First-principles data

formula & space group & system & method & bulk modulus [GPa] & measured \\
\hline
Bi2Pt2ZrSr & R3m & - & DFT (PBE) & 62 & - \\
CdPb3SeTe3 & Pmmm & - & GFN1-xTB (tight binding) & 80 & - \\
SnTiCs4I12 & R-3m & - & MACE-MPA-0 (machine-learned potential) & 7 & - \\
HfTaC2 & P-6m2 & - & PET-OMat-S (machine-learned potential) & 218 & - \\
Pd & Fm-3m & - & AM05 & 211 & bulk modulus 195 GPa (corrected for zero-point effects) \\
Ag & Fm-3m & - & DFT (PBE) & 93 & bulk modulus 101 GPa \\
YAl3O6 & R3 & - & DFT (LDA) & 210 & - \\
Al5P4As & I-4 & - & PET-OMat-S (machine-learned potential) & 80 & - \\
VNbN2 & P63/mmc & - & PET-OMat-S (machine-learned potential) & 319 & - \\
CdCsBr3 & Pm-3m & at the lattice parameters of CsPbBr3 & MACE-MPA-0 (machine-learned potential) & 10 & - \\
ordered RbCaCl2.5Br0.5 & Cmmm & - & PET-MAD-S 1.6+D3(BJ) (machine-learned potential) & 26 & - \\
In2Sc5N7 & I4/mmm & - & PET-OMat-S (machine-learned potential) & 182 & - \\